DFT results

Within optB88-vdW, rhombohedral boron carbide is found to have a calculated direct band gap of 1.64 eV. Experimentally, B4C (R-3m) has a band gap of 2.1 eV (rhombohedral, 298 K, listed as direct).
LaB6 (lanthanum hexaboride) (Pm-3m) was studied in DFT (PBE), where its stiffness matrix element C33 equals 472 GPa, its stiffness matrix element C44 equals 88.9 GPa and its stiffness matrix element C66 equals 88.9 GPa. When LaB6 (Pm-3m) is measured, the C44 is 90.1 GPa (single crystal, 300 K, sound velocity).
Within r²SCAN0, titanite-type CaSi2O5 (C2/c) is found to have an a-axis lattice constant of 6.318 angstrom, a length of lattice vector b of 8.346 angstrom, a lattice constant c of 6.528 angstrom and a lattice angle β of 113.36 degrees. In experiments on it, a = 6.342 Å (single crystal, single-crystal X-ray diffraction at room pressure, on the paper's own axes).
Within rVV10, rock salt NaCl (Fm-3m) is found to have a speed of sound for longitudinal waves of 4.81 km/s, a shear wave velocity of 2.74 km/s and a Debye temperature (ΘD) of 320 K. When it is measured, the longitudinal speed of sound is 4780 m/s, the transverse speed of sound is 2.605 km/s (rock salt, 295 K, Hill average of measured single-crystal constants, ultrasonic pulse) and the Debye temperature is 280 K (calorimetric, fit at T near theta/2).
low-barium disilicate was studied in r2SCAN meta-GGA, where its a-axis lattice constant equals 13.560 angstrom, its length of lattice vector b equals 7.699 angstrom and its lattice constant c equals 4.632 angstrom. Experimentally, it has a = 13.512, b = 7.69, c = 4.634 Å (diffraction, on the paper's own axes).
CsCuS6 (P-1) (on the r2SCAN+rVV10 structure) was studied in r²SCAN0, where its calculated E_gap equals 2.7 eV. In the lab, CsCuS6 (P-1) shows a band gap of 2.2 eV.
NiWO4 (nickel(II) tungstate) (P2/c) was studied in r²SCAN+D3 (remark: without LO-TO splitting), where its ω_max(Γ) equals 878 cm⁻¹. When NiWO4 (P2/c) is measured, the highest zone-centre phonon is 892 cm⁻¹ (monoclinic wolframite, single crystal, 300 K, polarized Raman scattering).
orthorhombic perovskite calcium zirconium oxide was studied in BLYP, where its a-axis lattice constant equals 5.849 angstrom, its length of lattice vector b equals 8.141 angstrom and its lattice constant c equals 5.662 angstrom. Measurements on it find a = 5.759, b = 8.007, c = 5.583 Å (diffraction, on the paper's own axes).
Within G0W0@r²SCAN, K4Nb6O17 (tetrapotassium hexaniobate) (Pna21) (on the r2SCAN structure) is found to have a calculated direct band gap of 4.73 eV. When it is measured, the band gap is 3.4 eV (layered structure).
half-Heusler YNiSb was studied in PBE0, where its calculated direct band gap equals 2.08 eV.
Heusler Ru2TiSi was studied in HSE06 hybrid DFT, where its mean atomic volume equals 13 Å3/atom.
Within HSE06, corrected for spin-orbit coupling, Tl2BiP2S7 (C2/c) is found to have a calculated direct band gap of 2.47 eV.
Within DFT (PBEsol), Ta4AlC3 MAX phase is found to have a bulk modulus K of 251 GPa. Experimentally, it has a bulk modulus of 261 GPa (powder, anvil cell compression).
dimorphite (tetraarsenic trisulfide) (Pnma) was studied in B3LYP (remark: it relaxed far from the starting structure), where its calculated E_gap equals 4.0 eV.
Within HSE06 hybrid DFT, ZrTe3O8 (Ia-3) (remark: of the electrons alone, at long wavelengths) is found to have an index of refraction (n) of 1.99 and a birefringence of 0.000.
Fe3Al2Si3O12 (Ia-3d) was studied in PBE+U, where its mean atomic volume equals 10 Å3/atom. Experiment gives it a volume of 9.57 Å³/atom (293 K, diffraction).
rock salt strontia was studied in r²SCAN0, where its highest Γ-point phonon frequency including LO-TO splitting equals 489 cm⁻¹ and its zone-center LO phonon frequency equals 489 cm⁻¹. As measured, it has a zone-centre LO phonon of 487 cm⁻¹ (approximate, from high-frequency cut-off, second-order Raman).
Within DFT-LDA, W18O49 (P2/m) is found to have a mean atomic volume of 13 Å3/atom. When W18O49 (P2/m) is measured, the volume is 13.13 Å³/atom (diffraction).
MgCu2-type CaAl2 was studied in BLYP, where its mean atomic volume equals 22 Å3/atom. As measured, it has a volume of 21.49 Å³/atom (diffraction).
C15 ZrFe2 was studied in MS2, where its mean atomic volume equals 14 Å3/atom. In the lab, it shows a volume of 14.83 Å³/atom (diffraction).
CeTe3 (cerium tritelluride) (Cmcm) was studied in revTPSS, where its formation energy from the elements equals -1.0 eV per atom.
Within vdW-DF3-opt2, NbN (niobium mononitride) (Fm-3m) is found to have an a-axis lattice constant of 4.403 angstrom. When it is measured, a = 4.419 Å (rock-salt).
NaOsO3 (Pnma) was studied in r²SCAN0 (remark: in its own antiferromagnetic order), where its magnetic moment equals 0.0 μB/atom.
Within B3LYP, BeTe (F-43m) is found to have a stiffness matrix element C33 of 98.8 GPa, a stiffness matrix element C44 of 51.3 GPa and a stiffness matrix element C66 of 51.3 GPa.
half-Heusler HfCoSb was studied in r2SCAN meta-GGA, where its stiffness matrix element C33 equals 301 GPa, its stiffness matrix element C44 equals 80.5 GPa and its stiffness matrix element C66 equals 80.5 GPa.
ilmenite NaBiO3 (R-3) was studied in BLYP, where its a-axis lattice constant equals 5.741 angstrom and its lattice constant c equals 16.438 angstrom. Experimentally, it has a = 5.567, c = 15.989 Å (neutron powder diffraction).
Within RPBE, NaCl-type ytterbium monoselenide is found to have a formation energy from the elements of -1.8 eV per atom. Measurements on it find a formation enthalpy of -443.9 kJ/mol, or -2.3004 eV/atom (298 K).
Within evGW0, Rb2AgVS4 (Fddd) (on the r2SCAN+rVV10 structure) is found to have a calculated direct band gap of 3.33 eV.
Within r²SCAN with spin-orbit coupling, Pb7O4(BO3)Br3 (C2/c) (on the r2SCAN structure) is found to have a calculated E_gap of 2.1 eV.
Within B3LYP, Na2ZnSn2S6 (Fdd2) (on the r2SCAN+rVV10 structure) is found to have a calculated direct band gap of 3.10 eV. In experiments on Na2ZnSn2S6 (Fdd2), the band gap is 2.71 eV (orthorhombic).
Within AM05, Na2Mg(CO3)2 (R-3) is found to have a bulk modulus K of 62 GPa. As measured, Na2Mg(CO3)2 (R-3) has a bulk modulus of 71.1 GPa (single crystal, synchrotron single-crystal XRD in a diamond-anvil cell to 13.7 GPa).
Ba2ZrS4 (I4/mmm) (on the r2SCAN+rVV10 structure) was studied in r²SCANh, where its calculated direct band gap equals 1.58 eV.